DFT results

formula & space group & method & calculated band gap [eV] & observed \\
\hline
K$_2$CuSb & Cmcm & hybrid DFT (HSE06) & 1.8 & - \\
Hf$_5$ZrN$_6$ & C2/m & hybrid DFT (HSE06) & 0.0 & - \\
Na$_2$ZnV$_2$O$_7$ & P$\bar{4}$2$_1$m & G0W0 with spin-orbit coupling & 6.0 & - \\
Ag$_2$CdSiTeSe$_3$ & Cm & r²SCAN+rVV10 & 0.7 & - \\
TlCdBr$_3$ & Pnma & hybrid DFT (HSE06) & 3.6 & - \\
Bi$_2$NiO$_6$ & P321 & hybrid DFT (HSE06) & 0.4 & - \\
ilmenite MgSnO$_3$ & - & evGW0 & 5.6 & MgSnO3 (phase not stated): optical gap = 3.38 eV (film, direct allowed, spray-deposited from 1:1 Mg:Sn solution, annealed at 500 C, Tauc plot) \\
Pb$_{15}$CdTe$_{16}$ & Im$\bar{3}$m & HSEsol & 0.8 & - \\
CuBe$_2$GaS$_4$ & I$\bar{4}$2m & PBE0 & 4.1 & - \\
Be$_7$CdSn$_8$Sb$_{16}$ & I$\bar{4}$ & HSEsol & 0.5 & - \\
sarcopside Fe3(PO4)2 & P21/c & r²SCAN+U & 3.2 & - \\
Cu$_2$CdSiSe$_3$S & Cm & HSEsol & 1.7 & - \\
Gd3SbO7 & Cmcm & hybrid DFT (HSE06) & 4.6 & - \\
2H-AuAlO2 & P63/mmc & r²SCAN+rVV10 & 1.0 & - \\
Ni$_2$HfSb & P6$_3$/mmc & DFT (PBEsol) & 0.0 & - \\
BiS$_2$ & C2/m & r²SCAN+D4 & 1.4 & band gap = 1.1 eV (monoclinic high-pressure phase, powder, UV-Vis-NIR spectroscopy) \\